Formula & Symmetry & Case & Theory & Remark & Result & lab value \\
\hline
trigonal B2NP & P3m1, no. 156 & - & PET-OMat-S (machine-learned potential) & without LO-TO splitting & ω_max(Γ) 959 cm⁻¹ & - \\
o-HfO2 & Pca2_1, no. 29 & - & revPBE & - & calculated minimum direct band gap 4.601 eV & HfO2 (phase not stated): smallest direct gap = 5.9 eV \\
GaSe & - & nanosheet & DFT-HSE06 & - & E_vac − E_VBM 6.4 eV & - \\
tetragonal PSn2 & I4_1/amd, no. 141 & - & DFT-PBEsol & - & N(E) within ~0.2 eV of EF 0.370 states/eV per atom & - \\
orthorhombic CaFeO2 & Cmmm, no. 65 & - & DFT-PBE & not the ground state & magnetization M 0.0 Bohr magnetons per atom & - \\
tetragonal AsGd4Ni & P4/mcc, no. 124 & - & PBE+U & - & volume per atom 26 Å3/atom & - \\
trigonal Cd5MgS3Se3 & P3m1, no. 156 & biaxially strained by -1.5% in the (0001) plane & DFT-PBE & - & volume per atom 27 Å3/atom & - \\
gamma-InSe & R3m & - & optB88-vdW & doubtful: the gap is so narrow that the bands may be crossed or inverted & calculated electronic band gap 0.1 eV & band gap = 1.32 eV (rhombohedral, indirect) \\
Ti2Ag & I4/mmm & - & EAM (force field) & - & volume per atom 18 Å3/atom & - \\
cubic HfO4Si & F-43m, no. 216 & - & PW91 & doubtful & hole effective mass mh* harmonically averaged over directions 1.905 m_0 & - \\
tetragonal CdPd2Ti & P4/mmm, no. 123 & - & DFT-PBE & - & formation enthalpy -0.5 eV/atom & - \\
tausonite (O3SrTi) & - & under +2.25% shear between [110] and [001] & CHGNet 0.3.0 (machine-learned potential) & - & lowest Γ-point phonon frequency excluding acoustic modes (imaginary reported as negative) -82.12 cm⁻¹ & - \\
monoclinic HfO4W & Pc, no. 7 & biaxially strained by -0.5% in the (001) plane & DFT-PBE & - & volume per atom 11 Å3/atom & - \\
tetragonal AsMn2Ti & I4_1/amd, no. 141 & - & DFT-PBE & - & lattice parameter along the a axis 3.666 Å; lattice parameter c 31.57 Å & - \\
hexagonal Li3P & - & biaxially strained by +2% in the (0001) plane & revPBE+D3(BJ) & - & strain energy per atom 4.693 meV/atom; direction-averaged in-plane stress σip (positive for tension) 2.784 GPa & - \\
CHf2In MAX phase & P6_3/mmc, no. 194 & biaxially strained by +1.5% in the (0001) plane & DFT-PBE & - & strain component in the direction normal to (0001) -0.765 % & - \\
monoclinic LiO4V2 & P2_1/m, no. 11 & - & DFT-PBEsol & - & magnetization M 0.4 Bohr magnetons per atom & - \\
tetragonal Al3As2N & I-4m2, no. 119 & - & DFT-r2SCAN & - & B0 101 GPa & - \\
half-Heusler BiPtY & - & biaxially strained by -4.5% in the (111) plane & DFT-PBEsol & without LO-TO splitting & ω_max(Γ) 183 cm⁻¹ & - \\
Mg3GaN & Pm-3m & - & DFT-r2SCAN & - & volume per atom 15 Å3/atom & - \\
cubic Co2W & Fd-3m, no. 227 & - & DFT (LDA) & - & N(E) within ~0.2 eV of EF 1.619 states/eV per atom; largest local spin magnetic moment μ_spin 0.001 μ_B & - \\
tetragonal Ba3O9SnTi2 & P4/mmm, no. 123 & +1% (100) biaxial strain, out-of-plane dimension fixed & CHGNet 0.3.0 (machine-learned potential) & - & strain energy per atom 3.013 meV/atom; direction-averaged in-plane stress σip (positive for tension) 3.370 GPa & - \\
epsilon-NTa & P-62m, no. 189 & - & AM05 & - & volume per atom 11 Å3/atom & volume = 11.34 Å³/atom (diffraction) \\
Hf2TaNbC4 & I4/mmm & - & DFT-PBEsol & - & N(E) within ~0.4 eV of EF 0.284 states/eV per atom & - \\